Computed values

sX-LDA run on r-BN in No. 160, at 4.5 GPa finished: calculated lowest direct bandgap = 5.947 eV; vs measured: BN (hexagonal (h-BN), P63/mmc): smallest direct gap = 6.4 eV (film, 300 K, photocurrent spectroscopy)
SCAN run on InAl3AsSb3 in R3m finished: calculated lowest direct bandgap = 0.913 eV
LC-ωPBE run on anatase-type TaNO, -3% biaxial strain in the (001) plane finished: calculated lowest direct bandgap = 8.487 eV, elastic strain energy = 27.85 meV per atom, mean in-plane stress (negative in compression) = -10.75 GPa; vs measured: unstrained TaNO (C2/m): smallest direct gap = 2.59 eV (powder, optical)
PBE0 run on Al2GaInP4 in No. 8, -1.5% biaxial strain in the (001) plane finished: calculated lowest direct bandgap = 3.168 eV
PBE0 run on SnPbNa2Cl6 in No. 146, -1% uniaxial strain along [0001] finished: calculated lowest direct bandgap = 5.070 eV
WC run on BiK2LiI6 in No. 146 finished: calculated lowest direct bandgap = 2.422 eV
HISS run on RbBrF2 in No. 166, -2.25% biaxial strain in the (0001) plane, other dimensions held finished: calculated lowest direct bandgap = 5.554 eV
r²SCANh run on HfMgO3 in No. 148 finished: calculated lowest direct bandgap = 6.544 eV
CAM-B3LYP run on KCsF2 in No. 166, on the lattice of RbKF2 finished: calculated lowest direct bandgap = 11.30 eV
hybrid DFT (HSE06) run on fergusonite LuNbO4 in C2/c, +2% biaxial strain in the (001) plane finished: calculated lowest direct bandgap = 5.463 eV, elastic strain energy = 5.518 meV per atom, mean in-plane stress (negative in compression) = 3.211 GPa
SCAN run on GaAlIn2P3As in No. 8, -1% biaxial strain in the (010) plane finished: calculated lowest direct bandgap = 1.409 eV
hybrid DFT (HSE06) run on Zr2Lu2Se7 in No. 227 finished: calculated lowest direct bandgap = 0.815 eV
DD-RSH-CAM run on Sc2Hf2O5Se2 in I4/mmm finished: calculated lowest direct bandgap = 2.809 eV
hybrid DFT (HSE06) run on Y2SSe2 in No. 71 finished: calculated lowest direct bandgap = 2.409 eV
evGW0@r²SCAN run on ZrS2 in No. 166, +3% biaxial strain in the (0001) plane finished: calculated lowest direct bandgap = 2.580 eV
DFT (r2SCAN) run on Zn5Cd2O7 in No. 160 (remark: doubtful: the gap is so narrow that the bands may be crossed or inverted) finished: calculated lowest direct bandgap = 0.135 eV
AK13 run on TiSi3C4 in No. 115 finished: calculated lowest direct bandgap = 2.050 eV
HSE12 run on ScY2AlN4 in R-3m finished: calculated lowest direct bandgap = 2.716 eV
DFT-PBEsol run on Te in No. 148 (remark: doubtful: the gap is so narrow that the bands may be crossed or inverted) finished: calculated lowest direct bandgap = 0.243 eV; vs measured: Te (P3121): band gap = 0.33 eV (0 K)
DFT (r2SCAN) run on Ga3In2As5 in No. 119 finished: calculated lowest direct bandgap = 0.428 eV; vs measured: Ga0.6In0.4As (alloy, F-43m): band gap = 0.9 eV (polycrystal, direct, n-type, extrapolated to 0 K, optical absorption)
MS-B86bl run on zinc-blende GaN in F-43m, +1.5% uniaxial strain along [111] finished: calculated lowest direct bandgap = 1.648 eV; vs measured: unstrained GaN (zincblende, F-43m): band gap = 3.27 eV (direct)
HLE17 run on Pb3GeS3Se in R3m, on the lattice of Pb3SnS3Se finished: calculated lowest direct bandgap = 1.382 eV
DFT-PBEsol run on KLaSn2O6 in Imm2 finished: calculated lowest direct bandgap = 1.869 eV
DFT (LDA) run on NiAs-type BaO in No. 194, +2.4% uniaxial strain along [1-100] finished: calculated lowest direct bandgap = 2.399 eV; vs measured: unstrained BaO (NaCl type, Fm-3m): smallest direct gap = 3.98 eV (single crystal, 2 K, direct gap at X point)
hybrid DFT (HSE06) run on Al6GaP4As3 in No. 160, -2% biaxial strain in the (11-20) plane finished: calculated lowest direct bandgap = 2.364 eV
HISS run on HgTe in F-43m finished: calculated lowest direct bandgap = 0.242 eV; vs measured: band gap = 0.0 eV (zincblende, 298 K, zero-gap, direct)
QSGW run on SrKAs in No. 216 finished: calculated lowest direct bandgap = 2.726 eV
hybrid DFT (HSE06) run on Au2SiS3 in No. 9 finished: calculated lowest direct bandgap = 3.112 eV, hole effective mass m_h* harmonically averaged over directions = 0.731 m₀
DFT (LDA) run on HfMgN2 in No. 166, at 5 GPa finished: calculated lowest direct bandgap = 2.219 eV
hybrid DFT (HSE06) run on B2CTe in I-42d finished: calculated lowest direct bandgap = 0.989 eV
GW (G₀W₀@HSE06) run on V2MoO8 in Cmm2, -1.5% uniaxial strain along [010] finished: calculated lowest direct bandgap = 3.134 eV
hybrid DFT (HSE06) run on In3Al2PSb4 in R3m, +3% biaxial strain in the (0001) plane, other dimensions held finished: calculated lowest direct bandgap = 0.162 eV